Calculated properties

[rSCAN] SbAlO3 in P4mm, under an applied pressure of 2 GPa: harmonic mean of the directional hole effective masses = 0.435 m_0
[MS2] MgCdGa2Al2O8 in Imm2: me* = 0.29 m_0
[WC] copper nickel tin sulfide in Fmm2: formation energy from the elements = -0.33 eV atom⁻¹
[PBEsol] RuSi2 in Fm-3m: cell volume per atom = 14.9 Å3/atom
[GFN1-xTB (tight binding)] Ga2Al3NP4 in Cm, (100) biaxial strain, ε = -0.5%: cell volume per atom = 19.6 Å3/atom
[PBEsol] Ruddlesden-Popper Ba2SnO4 in I4/mmm, -1.5% biaxial strain in the (001) plane: E_strain = 5.105 meV/atom, direction-averaged in-plane stress σip (positive for tension) = -3.235 GPa
[PBE] PdNiSi4 in R-3m: cell volume per atom = 15.0 Å3/atom
[PBE] HfZrS4 in P4/mmm: ρ = 5.440 g cm⁻³, ⟨dNN⟩ = 2.696 angstrom, lattice constant a = 4.412 angstrom, lattice constant c = 6.240 angstrom, average distance from the S site to its 4 nearest neighbors = 2.702 angstrom
[PBE] SnSiGe2 in C2/m, +1% biaxial strain in the (001) plane: lattice constant a = 14.02 angstrom, lattice parameter b = 4.203 angstrom, lattice constant c = 7.188 angstrom, ρ = 4.655 g cm⁻³, ⟨dNN⟩ = 2.496 angstrom, shortest Ge–neighbor distance in the first coordination shell = 2.424 angstrom
[Tersoff (force field)] orthorhombic tridymite (silica) in C2221, (001) biaxial strain, ε = -2%: cell volume per atom = 15.4 Å3/atom; vs experiment: unstrained SiO2 (C2221): volume 15.08 Å³/atom (diffraction)
[HSE03] anatase TiO2 in I41/amd, at 9 GPa: calculated E_gap = 3.28 eV; vs experiment: TiO2 (anatase, I41/amd) at ambient pressure: band gap 3.2 eV
[PBE0] CuAu-ordered Ga2AsSb in P-4m2: calculated E_gap = 1.17 eV; vs experiment: GaAs0.5Sb0.5 (alloy, F-43m): band gap 0.81 eV
[PBE+D3(BJ)] AlTaSe4 in P-6m2: formation energy from the elements = -0.58 eV atom⁻¹
[r²SCAN] tungsten(VI) oxide in Pm-3m: cell volume per atom = 13.7 Å3/atom; vs experiment: WO3 (P21/c): volume 13.24 Å³/atom (diffraction)
[MACE-MPA-0 (machine-learned potential)] C2Si3 in Cm, -2.4% [100] uniaxial strain: E_strain = 4.530 meV/atom, uniaxial normal stress (compression negative) = -5.148 GPa
[GFN1-xTB (tight binding)] zincblende SnGe: cell volume per atom = 28.3 Å3/atom